At the HSE06@PBE level, tetragonal SnZrBa2O6 (P4/mmm) shows a theoretical direct band gap of 5.434 eV. Measurements on BaZr0.5Sn0.5O3 (alloy, Pm-3m) find a band gap of 4.2 eV (UV-vis diffuse reflectance at room temperature).
According to PBE, Sc2Ta2GaAs (F222) (+0.8% biaxial strain in the (010) plane) has a strain energy Es of 1.569 meV atom⁻¹ and an average of the two in-plane principal stresses (tension taken as positive) of 1.710 GPa.